- CaPbTe₂ (P4/mmm): DFT (PBEsol) (remark: doubtful) low-frequency dielectric constant 52.0
- Mo₂GaC (P6̄m2): MACE-MPA-0 (machine-learned potential) (remark: without LO-TO splitting) highest-frequency Γ mode without LO–TO splitting 498 cm^-1
- HfPt₂ (I4/mmm): r2SCAN meta-GGA formation energy -1.13 eV per atom
- ordered Ba₀.₇₅Ca₀.₂₅Te₀.₅Se₀.₅ (Ima2): HSE06 hybrid DFT volume 37.2 Å³ per atom
- Ta₂SnO₆ (C2/c), under uniaxial strain of +2% in the [010] direction: HSE06 hybrid DFT calculated electronic band gap 3.15 eV
- C₁₂H₁₄Ru (P2₁2₁2₁), at 3 gigapascals: PET-OMAD-S+D3(BJ) (machine-learned potential) volume 6.9 Å³ per atom [observed: C12H14Ru (P212121) at ambient pressure: volume = 8.68 Å³/atom (100 K, diffraction)]
- TlVF8 (Amm2), +1% uniaxial strain along [001]: M06-SX calculated electronic band gap 3.80 eV
- Hf₆C₃N (C2): DFT (PBEsol) volume 14.4 Å³ per atom
- K₄AuCuAsP (Cm): HSE06 hybrid DFT a-axis lattice constant 7.574 Å, b lattice parameter 9.969 Å, cell parameter along the c axis 5.996 Å, theoretical density 3.836 g/cm³, average nearest-neighbor distance ⟨d_NN⟩ 2.841 Å, angle between the a and c axes of the conventional cell 90.88 deg
- RbCdCl₂Br (P4/mmm): HSE06 hybrid DFT calculated electronic band gap 2.62 eV
- Zn₂Zr₃O₈ (C2/m): r2SCAN meta-GGA formation energy -2.94 eV per atom
- Zr₃Pd₅ (P4/mmm), under uniaxial strain of +0.75% in the [110] direction: r2SCAN meta-GGA density of electronic states g(E) within roughly 0.2 eV on either side of the Fermi level 0.498 states/eV per atom, E(ε) − E(0) 0.613 meV/atom, uniaxial tensile stress (negative in compression) 1.549 GPa
- Cu₅Sn (Cmmm), at 4 gigapascals: r2SCAN meta-GGA calculated electronic band gap 0.00 eV [observed: Cu5Sn (phase not stated) at ambient pressure: band gap = 0 eV (metallic, no gap)]
- CuMn₂Se₄ (C2/m): r2SCAN+rVV10 (remark: doubtful: it includes the strain energy of another functional's geometry) formation energy -0.61 eV per atom
- WTeO₆ (Cmmm): DFT (PBEsol) effective mass of electrons 0.39 m_e
- Sr₂TeCl₂ (R3̄m): rev-vdW-DF2 direction-averaged hole mass m_h (harmonic mean) 0.676 m_e, polycrystalline shear modulus in the Voigt-Reuss-Hill approximation 9.79 GPa, E_Hill 24.99 GPa, elastic modulus C11 51.48 GPa, elastic modulus C12 14.85 GPa